At the MACE-MPA-0 (machine-learned potential) level, CsLaNi4As4 in C2/m, monoclinic shows an isotropic shear modulus μ (Hill approximation) of 22.65 GPa, a VRH Young's modulus of 61.02 GPa, a Poisson's ratio (Hill) of 0.347, a longitudinal sound velocity vl (polycrystalline) of 3.778 km/s, a transverse elastic wave velocity in the polycrystal of 1.828 km/s and a Debye temperature ΘD from the average sound velocity of 226.3 K.
According to PET-OMat-S (machine-learned potential), D0a NbNi3 has a volume per atom of 12.4 Å3/atom. Experimentally, NbNi3 (Pmmn) has a volume of 12.32 Å³/atom (diffraction).